Calculated properties

Ti2CN (P-3m1) by DFT-LDA => average volume per atom 9.4 A^3/atom
tetragonal Sr$_{2}$CaZn$_{3}$ (P4/mmm, #123) by OFR2 => calculated energy band gap 0.00 eV
orthorhombic NiAu$_{2}$CuSn$_{2}$ (Immm, #71), at p = 4 GPa by TPSS => DOS within ~0.2 eV of E$_{F}$ 0.408 states/eV per atom
Cd3Sn3Se2Te4 (C2/m), on the lattice of Pb3Sn3Se2Te4 by DFT-LDA => DOS within ~0.4 eV of E$_{F}$ 0.207 states/eV per atom
TiRu2PtAl2 (Cmmm) by HSE => G$_{H}$ 130.4 GPa, Young's modulus (Voigt–Reuss–Hill average) 329.2 GPa, ν (Hill average) 0.262, polycrystalline P-wave velocity 6.348 km s⁻¹, transverse acoustic velocity v$_{T}$ in polycrystalline form 3.607 km s⁻¹, Debye characteristic temperature from elastic data 498.0 K
hexagonal LuCuAl (P6$_{3}$mc, #186), lattice parameters set to LuCuSn values by HISS+SOC => DOS within ~0.2 eV of E$_{F}$ 0.425 states/eV per atom
orthorhombic dicalcium cuprate (Ca$_{2}$CuO$_{3}$) (Immm, #71), +0.5% uniaxial strain parallel to [001] by HSE => calculated energy band gap 0.00 eV [observed: unstrained Ca2CuO3 (Immm): band gap 1.7 eV (electron spectroscopy)]
orthorhombic TlInZnSiTe$_{4}$ (I222, #23), +1.5% uniaxial strain parallel to [100] by r²SCAN (remark: without LO-TO splitting) => highest Γ-point phonon frequency 345 cm-1
trigonal Zr$_{2}$Nb$_{2}$CN (P3m1, #156), lattice parameters set to Ta$_{2}$Nb$_{2}$CN values by GGA-PBEsol => DOS within ~0.2 eV of E$_{F}$ 0.595 states/eV per atom
K4H4TeSSe2 (Cm) by HSE12s => transverse acoustic velocity v$_{T}$ in polycrystalline form 1.477 km s⁻¹, Debye characteristic temperature from elastic data 163.5 K
Ta2V3Ni (R-3m) by rSCAN => calculated energy band gap 0.00 eV
orthorhombic Sc$_{3}$GaN$_{4}$ (Cmmm, #65) by GGA-PBEsol => average volume per atom 10.8 A^3/atom
tetragonal Li$_{2}$InI$_{3}$ (P-4m2, #115), at p = 4 GPa by r²SCAN+D3(BJ)-ATM => frequency of the lowest Γ-point optical mode (negative values denote imaginary frequencies) 20.95 cm-1, average ε$_{∞}$ 4.845, polarization-averaged long-wavelength refractive index 2.201, n$_{e}$ − n$_{o}$ -0.136
tetragonal MnNiCu (I4mm, #107) by MACE-MPA-0 (machine-learned potential) => average volume per atom 12.4 A^3/atom
tetragonal Mg$_{4}$AuCu (I422, #97) by PET-MAD-S 1.6 (machine-learned potential) => ΔH$_{f}$ -0.28 eV/atom
Ba3CaBe2N4 (Amm2) by HSE => ΔH$_{f}$ -0.70 eV/atom